DFT results

At the PBEsol+D3(BJ) level, Sr2Ca2AsBiO in I4mm, tetragonal ((110)-plane biaxial strain: +3%) shows a mean electron mass of 0.19 m_e.
At the GGA-PBEsol level, ordered CaMgSi0.75Ge0.25 in I4mm, tetragonal ((001) biaxial strain, ε∥ = +1.5%, ε⊥ = 0) shows an energy relative to the unstrained cell of 3.531 meV/atom and a mean in-plane stress, positive in tension of 1.672 GPa.
At the GGA-PBEsol level, Ni3AgCu2Al2 in R3m shows an energy of formation of -0.21 eV/atom.
According to GGA-PBEsol, MnPd6In in Cmcm, orthorhombic has a volume of 15.0 Å³/atom.
According to PBEsol+DMFT, InCoI3 in C2/m, monoclinic has a largest lasting moment of a d shell in the paramagnet of 2.886 μB and a largest instantaneous moment of a d shell of 2.909 μB.
At the PBEsol+SOC level, Fe6CN2 in P-31m, trigonal (at 15 gigapascals) shows a net moment of 0.82 μB/atom.
At the optB88-vdW level, Hf4CN2 in P-1, triclinic shows a density of states within about 0.4 eV of the Fermi level of 0.292 states/eV per atom.
At the GGA-PBEsol level, Sc3RuRh2Ga3 in P-62m (remark: doubtful) shows a density of states within about 0.2 eV of the Fermi level of 0.745 states/eV per atom.
At the r²SCAN level, KSc2NbO6 in R3, rhombohedral shows an onset of strong absorption (10 per μm) of 4.221 eV, a reflectance at 589 nm of 13.74 %, a refractive index at 589 nm of 2.178, an extinction coefficient at 589 nm of 0.000, a refractive index at 193 nm of 2.280 and an extinction coefficient at 193 nm of 1.234.
At the r²SCAN level, Pt2CuAl in P4/mmm shows a density of states within about 0.2 eV of the Fermi level of 0.184 states/eV per atom and a mean Fermi velocity of 6.470 10⁵ m/s.
At the GGA-PBEsol level, InAl3BAs5 in Cm shows a computed band gap of 0.61 eV.
At the HSE06 level, CuAgB2Se4 in I-4 (+0.5% biaxial strain in the (001) plane) shows a volume of 18.1 Å³/atom.
At the HSE06+D3(BJ) level, C18H14O2Se2 in P-1 (+1.5% biaxial strain in the (010) plane) shows a computed band gap of 1.24 eV.
Measurements on LuTaO4 (P2/c) find a volume of 11.92 Å³/atom (diffraction). At the MACE-MPA-0 (machine-learned potential) level, lutetium tantalate in Cmc2_1, orthorhombic shows a volume of 13.4 Å³/atom.
At the GGA-PBEsol level, Sc2GeO4 in Fd-3m, cubic (remark: doubtful: the cell is unstable against strain in DFT) shows a shear modulus (Hill average) of 15.15 GPa, a Young's modulus (Hill average) of 43.88 GPa, an elastic constant C11 of 192.5 GPa, an elastic constant C12 of 115.2 GPa, an elastic constant C44 of 7.12 GPa and a Poisson's ratio (Hill average) of 0.448.
At the GGA-PBEsol level, ZrIrCo4 in F-43m, cubic (+0.5% uniaxial deformation along [001]) shows a net moment of 1.00 μB/atom.
At the HSE06+D3(BJ) level, C3I3N3 in R-3c, rhombohedral shows a computed band gap of 3.65 eV.
According to HSE06, Ti2MnSe3S3 in Cm has a net moment of 0.33 μB/atom.
At the r²SCAN level, a sheet of Sn2SeTe shows an electron affinity of 3.46 eV.
According to LDA, ditungsten boride in I4/mcm, tetragonal has a density of states within about 0.2 eV of the Fermi level of 0.590 states/eV per atom.
Experiment gives SiC (6H, P63mc) a hole mass of 1 m_e. According to AK13, 15R-silicon carbide in R3m, rhombohedral has a hole mass (harmonic mean over directions) of 0.652 m_e.
According to GGA-PBEsol, Sc4Al2O in I4/mmm has an energy of formation of -1.09 eV/atom.
In experiments on VP (P63/mmc), the volume is 13.62 Å³/atom (diffraction). According to r²SCAN, vanadium phosphide in I4_1md, tetragonal has a volume of 13.2 Å³/atom.
At the GGA-PBEsol level, Ti2TlN in R3m, rhombohedral shows a density of states within about 0.2 eV of the Fermi level of 0.556 states/eV per atom and a mean Fermi velocity of 2.618 10⁵ m/s.